Simulation summary

## TiO2 (titanium dioxide) (No. 7)
r²SCAN results
average volume per atom: 9.4 Å^3/atom
observed: TiO2 (P42/mnm): volume 10.41 Å³/atom (diffraction)

## IrRhBi2Ra4O10 (No. 5)
r²SCAN results
average volume per atom: 17.2 Å^3/atom

## Np3ThO8 (No. 221)
r²SCAN results
average volume per atom: 13.7 Å^3/atom

## Pt2Y3Ge3 (No. 63)
r²SCAN results
average volume per atom: 20.4 Å^3/atom

## clinoferrosilite (ferrous metasilicate)
r²SCAN results
average volume per atom: 10.9 Å^3/atom
observed: FeSiO3 (Pbca): volume 10.94 Å³/atom (diffraction)

## Al5Ru12Zr9Cs2Sb2 (No. 156)
r²SCAN results
average volume per atom: 21.7 Å^3/atom

## Sn2RuNiEr2SiTe (No. 129)
r²SCAN results
average volume per atom: 21.1 Å^3/atom

## Cu3La4LiO4Se4 (No. 111)
r²SCAN results
average volume per atom: 18.3 Å^3/atom

## ZnCa3O4 (No. 217)
r²SCAN results
average volume per atom: 12.7 Å^3/atom

## IrGe4 (No. 152)
r²SCAN results
average volume per atom: 17.5 Å^3/atom

## LuBaHO2 (No. 154)
r²SCAN results
average volume per atom: 15.9 Å^3/atom

## cubic zinc peroxide
GGA-PBEsol results
average volume per atom: 9.6 Å^3/atom

## Ac5OsS4 (C2/m)
r²SCAN results
average volume per atom: 29.4 Å^3/atom

## Ni5Zr (No. 186)
r²SCAN results
average volume per atom: 12.3 Å^3/atom

## rhombohedral germanium selenide
r2SCAN+rVV10 results
average volume per atom: 23.0 Å^3/atom
observed: GeSe (Pnma): volume 22.57 Å³/atom (diffraction)

## SrFe2As2 (Sr-122) (No. 139)
r²SCAN results
average volume per atom: 20.0 Å^3/atom
observed: volume 19.04 Å³/atom (diffraction)

## PbWO4 (P21/m)
HSE results
average volume per atom: 21.7 Å^3/atom
observed: PbWO4 (I41/a): volume 14.87 Å³/atom (1 K, diffraction)

## Zn3SbTe2 (No. 36)
r2SCAN+rVV10 results
average volume per atom: 27.8 Å^3/atom

## CdCa3Se4 (No. 221)
r2SCAN+rVV10 results
average volume per atom: 25.0 Å^3/atom

## Au12Ba11As12 (No. 193), no spin
r²SCAN results
average volume per atom: 28.2 Å^3/atom

## SnBeP2 (No. 33)
r2SCAN+rVV10 results
average volume per atom: 19.7 Å^3/atom

## ZnMgSr2Sb2F2 (No. 115)
r²SCAN results
average volume per atom: 22.6 Å^3/atom

## CoBO3 (No. 167)
r2SCAN+U results
average volume per atom: 7.8 Å^3/atom

## Mg5TeSe4 (I4/m)
r2SCAN+rVV10 results
average volume per atom: 21.4 Å^3/atom

## RuO2 (ruthenium dioxide) (No. 136)
r²SCAN results
average volume per atom: 10.5 Å^3/atom
observed: volume 10.46 Å³/atom (diffraction)

## RhCaTeO6 (No. 149)
r²SCAN results
average volume per atom: 13.0 Å^3/atom

## PbNb3 (No. 129)
r²SCAN results
average volume per atom: 21.2 Å^3/atom
observed: PbNb3 (Pm-3n): volume 18.96 Å³/atom (diffraction)

## ordered W0.25Mo0.75N (No. 36)
r²SCAN results
average volume per atom: 10.1 Å^3/atom

## Ge2TeI2 (No. 166)
r2SCAN+rVV10 results
average volume per atom: 31.9 Å^3/atom

## CaCoSi2 (R-3m)
r²SCAN results
average volume per atom: 17.1 Å^3/atom

## TcBeZn6Hg10O18 (No. 1)
r²SCAN results
average volume per atom: 15.8 Å^3/atom

## AuNi3N (No. 221)
GGA-PBEsol results
average volume per atom: 10.8 Å^3/atom